Calculated properties

PBE gives UAuSi [No. 62] a mean atomic volume of 19.9 Å³/atom. In experiments on UAuSi (P-6m2), the volume is 20.18 Å³/atom (diffraction). r2SCAN predicts that Ra2SrMoO6 [P63mc] has a mean atomic volume of 17.8 Å³/atom. PBE gives Lu2O2(CN2) [No. 164] a mean atomic volume of 13.4 Å³/atom. r²SCAN+U gives Sr2CrZrO6 [No. 225] a mean atomic volume of 12.6 Å³/atom. r2SCAN gives Sr2Zn2ZrN4 [R-3m] a mean atomic volume of 13.8 Å³/atom. PBE gives Mn5O5(OH)3Br2 [No. 6] a mean atomic volume of 14.8 Å³/atom. PBE predicts that LaHf3N5 [No. 63] has a mean atomic volume of 13.3 Å³/atom. r²SCAN+rVV10 predicts that SrMn2O4 [No. 11] has a mean atomic volume of 11.4 Å³/atom. r2SCAN gives Hf3O4F4 [Cmmm] a mean atomic volume of 13.6 Å³/atom. HSE06 predicts that AgAuGa2O4 [R-3m] has a mean atomic volume of 12.0 Å³/atom. r²SCAN+U gives MnIn2O4 [Fd-3m] a mean atomic volume of 13.2 Å³/atom. r2SCAN predicts that TiNb2Bi [Ama2] has a mean atomic volume of 19.0 Å³/atom. r2SCAN gives In4Ga2Bi3 [R-3m] a mean atomic volume of 27.6 Å³/atom. PBE predicts that EuFe2As2 [No. 139] has a mean atomic volume of 17.0 Å³/atom. In experiments on it, the volume is 18.50 Å³/atom (diffraction). r2SCAN predicts that 3R-AgInO2 has a mean atomic volume of 14.8 Å³/atom. As measured, it has a volume of 14.63 Å³/atom (diffraction). HSE06+D3 predicts that CaBi2SeS3 [No. 160] has a mean atomic volume of 24.9 Å³/atom.